DFT results

[r²SCAN+D4+SOC] BaClNSr [R3m]: volume = 25.0 Å³/atom
[MACE-MPA-0 (machine-learned potential)] Cu2HoSi2 [I4/mmm]: volume = 15.8 Å³/atom
[rev-vdW-DF2] O2SrTl2 [R-3m] (remark: doubtful: it relaxed to a cell whose proportions differ from the given one's by over 8%): volume = 21.0 Å³/atom
[DFT-r2SCAN] BaCaGa2Pt2 [P-3m1]: volume = 23.5 Å³/atom
[DFT-HSE06] Cd3HgS5Zn [R3m]: volume = 24.5 Å³/atom
[r²SCAN+rVV10] Pt2SSe3Te4Ti2 [P1]: volume = 24.0 Å³/atom
[PET-OMat-S (machine-learned potential)] AuBr6Cs2Mn [I4/mmm]: volume = 36.6 Å³/atom
[DFT-r2SCAN] GeSi2Ti3Zr3 [P-62m]: volume = 17.8 Å³/atom
[DFT-PBEsol] GaInTe3 [P21/c]: volume = 32.9 Å³/atom
[DFT-PBEsol] Pt7VZn [Imm2]: volume = 14.6 Å³/atom
[DFT-HSE06] Zr3Ta3SiGe2 [P-6]: volume = 18.2 Å³/atom
[DFT-PBEsol] C3HfNbTi [I4mm]: volume = 11.1 Å³/atom
[DFT-PBEsol] OSb2Sr4 [I4mm]: volume = 29.9 Å³/atom
[DFT-PBEsol] Ag2CdSSe3Si [Cm]: volume = 24.0 Å³/atom
[DFT-r2SCAN] pseudobrookite O5Sc2Ti: volume = 12.6 Å³/atom
[DFT-r2SCAN] BaMnPF [P4/nmm]: volume = 21.4 Å³/atom [experimental value: volume 20.75 Å³/atom (293 K, diffraction)]
[r²SCAN+D3(BJ)-ATM] orthorhombic LaS2: volume = 23.0 Å³/atom [experimental value: volume 22.93 Å³/atom (diffraction)]
[PET-MAD-S 1.6 (machine-learned potential)] C5Hf4MoNNb [P1]: volume = 11.7 Å³/atom
[DFT-r2SCAN] ZrPt2Si2 [Fmmm]: volume = 16.1 Å³/atom
[DFT-r2SCAN] Al2MgPdPt2Zr3 [Amm2]: volume = 18.1 Å³/atom
[GAM] Cs8Cu2K2O4STe [I4/mmm]: volume = 37.7 Å³/atom
[DFT-r2SCAN] CsF6LiZr [P312]: volume = 18.5 Å³/atom
[DFT-PBEsol] thortveitite-type Cd2O7V2: volume = 14.0 Å³/atom [experimental value: Cd2O7V2 (P-1): volume 12.79 Å³/atom (296 K, diffraction)]
[DFT-r2SCAN] Co3FeHf2Ni3 [P1]: volume = 12.8 Å³/atom